| Formula | Symmetry | System | Method | Remark | Result | observed |
|---|---|---|---|---|---|---|
| W₂CoIr₃ | R3̄m | - | PET-OMat-S (machine-learned potential) | not the ground state | shear modulus (Hill average) 162.9 GPa; Young's modulus (Hill average) 412.5 GPa; highest zone-centre vibration of the computed cell 363.9 cm⁻¹; Poisson's ratio (Hill average) 0.266; longitudinal speed of sound in a polycrystal 5.208 km/s; transverse speed of sound in a polycrystal 2.941 km/s | - |
| CeIr2P2 | P4/nmm | (100) surface, 8.2 Å film | PBEsol | - | work function 4.09 eV | - |
| In6Se5S | Cm | - | PBE+D3(BJ) | - | computed band gap 0.35 eV | - |
| ReRu | P3m1 | - | PBEsol | - | density of states within about 0.4 eV of the Fermi level 0.753 states/eV per atom | - |
| Mg2CdZnO4 | P1 | neutral O vacancy (site 8 of 8), 32-atom cell, from the pure elements | PBE | - | defect formation energy 4.51 eV | - |
| MgBe₃O₄ | Cm | neutral V(Be) center (site 1 of 3), 32-atom host supercell | PBE | - | largest spin moment on one atom 0.431 μB | - |
| InGaAlN₃ | P3m1 | (112̄0) surface plane, d_slab = 8.2 Å | HSE06@PBE | - | computed smallest direct gap 1.936 eV | - |
| InSe | Pnnm | (010) surface, 11.1 Å film | WC | doubtful: it includes the strain energy of another functional's geometry | surface energy 0.57 J/m2 | - |
| FeCo | Pm3̄m | - | PET-OMat-S (machine-learned potential) | - | volume 11.5 Å³/atom | volume 11.66 Å³/atom (diffraction) |
| half-Heusler LiCdAs | F-43m | (110) surface, 6.7 Å film | PBEsol | - | electron affinity 3.82 eV | - |
| Co₃Pt₂Cu₃ | P4mm | - | r2SCAN | doubtful: it includes the strain energy of another functional's geometry | energy of formation -0.08 eV/atom | - |
| PdTa₂Se₅ | Cmcm | nanosheet, 2 monolayers | optB86b-vdW | - | density of states within about 0.2 eV of the Fermi level 0.185 states/eV per atom | - |
| ZnSiN2 | R3m | (11-20) surface, 6.2 Å film | PBEsol+D3(BJ) | - | ionization energy 5.68 eV | - |
| BaSn | Cmcm | - | PBE | - | lattice constant a 5.354 Å; lattice constant b 12.75 Å; lattice constant c 4.725 Å; density 5.273 g/cm³; mean distance to the nearest neighbour 3.332 Å; shortest distance between two atoms 3.005 Å | a = 5.31, b = 12.485, c = 4.65 Å (on the paper's own axes) |
| In₃GaSe₃S | Cm | - | rev-vdW-DF2 | - | volume 27.8 Å³/atom | - |
| In₂GaP₃ | Imm2 | - | MACE-MPA-0+D3(BJ) (machine-learned potential) | - | volume 24.0 Å³/atom | - |
| TaNbO5 | P2/m | P substituting for O (next to 2 Nb), 1 in 20 | LDA | - | net spin moment of the cell 0.988 μB; largest spin moment on one atom 0.574 μB | - |
| CoNiSi₄ | R3̄m | neutral V(Si) center (4-fold site), 24-atom host supercell | PBEsol | - | mean outward shift of the defect site's first shell of neighbours 0.022 Å; largest shift of a host atom 0.068 Å | - |
| In₂O₃ | Pbcn | - | r2SCAN0 | - | computed widest gap near the Fermi level 3.594 eV; computed gap between filled and empty levels 3.594 eV | In2O3 (bixbyite, Ia-3): band gap 2.9 eV |
| CoPtNiAl₃ | C2/m | - | PBE | - | net moment 0.09 μB/atom | - |
| Sb₂STe₂ | R3m | nanosheet, 2 monolayers | r2SCAN+D3(BJ) | doubtful | ionization energy 5.79 eV | - |
| Sb₂S₃ | R3̄m | nanosheet, 1-layer-thick film | r2SCAN+D4 | - | electron affinity 5.01 eV | - |
| BaPbSn2S4 | C2/m | (010) surface, 4.2 Å film | PBEsol | - | electron affinity 2.45 eV | - |
| 2H-SnS₂ | - | nanosheet, 3 monolayers | HSEsol | - | electron affinity 5.09 eV | SnS2 (P-3m1): electron affinity 4.16 eV (single crystal, 300 K, slight surface contamination, possible band bending, XPS and IPES) |